Computed values

DFT (PBEsol) run on Fe3Ge (space group Fm-3m, cubic), [111] axis strained by +2.4%, remaining dimensions unchanged finished: net magnetic moment = 1.3 μB per atom [expt.: unstrained Fe3Ge (Fm-3m): saturation moment per atom = 1.323 μB (saturation magnetisation)]
PBEsol+U run on LaFeF6 (space group Fm-3m), +0.8% biaxial strain in the (110) plane finished: net magnetic moment = 0.6 μB per atom
DFT (r2SCAN) run on hexagonal Fe3Sn, -0.5% [1-100] uniaxial strain finished: net magnetic moment = 2.0 μB per atom [expt.: unstrained Fe3Sn (P63/mmc): saturation moment per atom = 1.7 μB (single crystal, 2 K, SQUID magnetometry)]
DFT (r2SCAN) run on Co3NPt (space group Pm-3m, cubic), +2% (001) biaxial strain, out-of-plane dimension fixed finished: net magnetic moment = 1.1 μB per atom